DFT results

At the PBEsol level, Sc3InO6 (space group Pc) (remark: doubtful: it includes the strain energy of another functional's geometry) shows a formation energy per atom of -3.07 eV/atom. At the PBE level, gamma-TiCu shows a formation energy per atom of -0.15 eV/atom. In the lab, it shows a formation enthalpy of -22.2 kJ/mol (powder, calorimetry). At the PET-MAD-S 1.6 (machine-learned potential) level, Cs2NaAgF6 (space group I4/mmm) shows a formation energy per atom of -2.35 eV/atom. According to PBE, ordered Cs0.5Li0.5Br0.5Cl0.5 (space group P4/nmm, No. 129) has a formation energy per atom of -1.84 eV/atom.